First-principles data

[r2SCAN+U] Li3Cr2VO6 (C2/m): volume per atom = 8.8 Å^3/atom
[r2SCAN] hP16-WB3: theoretical density = 9.81 g/cm³, energy relative to competing phases = 11 meV atom⁻¹, atomisation energy per atom = 6.94 eV per atom, density of states at the Fermi level = 0.06 per eV per atom
[HSE06, with r2SCAN's spin-orbit correction] ordered Mg0.5Hg0.5O (R-3m, #166): calculated band gap energy Eg of the photodiode material = 3.08 eV
[r2SCAN+rVV10] NbI3Cl (C2/m, #12), (20-3) surface: γ_surf = 0.16 J/m^2
[PBEsol] Mg2B (P-3m1): shear modulus G = 41 GPa, elastic modulus (E) = 101 GPa
[r2SCAN] CsRh4Sb12 (Im-3, #204): theoretical density = 7.96 g/cm³, energy relative to competing phases = 17 meV atom⁻¹, atomisation energy per atom = 3.56 eV per atom, density of states at the Fermi level = 0.43 per eV per atom
[G0W0 from r2SCAN] SrIn12O19 (P63/mmc, #194): offset of the lowest direct bandgap above the fundamental bandgap in one-shot GW before excitonic corrections = 0.07 eV
[r2SCAN+rVV10] PbLa2Te4 (C2/m, #12): r2SCAN Boltzmann-transport lattice thermal conductivity κl along the best-conducting direction at 300 K = 1.22 W/m-K
[r2SCAN, for the best-conducting or the mean polarisation] In2Ta3S6 (P-62m) (remark: above a zero of ε1 at 0.65 eV that is too damped to count): energy ħω_pl of the lowest plasma resonance (highest-conductivity or mean polarisation) = 19.87 eV
[r2SCAN] Ba3Tm4O9 (R32, #155): formation energy from the elements = -3.56 eV per atom
[r2SCAN] Mg3Zr5 (Pmm2): formation energy from the elements = 0.04 eV per atom
[r2SCAN+U] CaCuMn2O6 (C2/m, #12): magnetic moment = 0.00 μB per atom
[r2SCAN] ScTi5N4 (C2/m, #12): theoretical density = 4.85 g/cm³, energy relative to competing phases = 67 meV atom⁻¹, atomisation energy per atom = 6.30 eV per atom, density of states at the Fermi level = 0.40 per eV per atom
[r2SCAN+rVV10] Pt3Te2 (R32, #155): magnetic moment = 0.00 μB per atom
[r2SCAN+rVV10] orthorhombic Ba2SiO4: volume per atom = 15.7 Å^3/atom [measured: volume 15.84 Å³/atom (diffraction)]
[r2SCAN] PrRu3B2 (P6/mmm): theoretical density = 9.54 g/cm³, energy relative to competing phases = 52 meV atom⁻¹, density of states at the Fermi level = 0.61 per eV per atom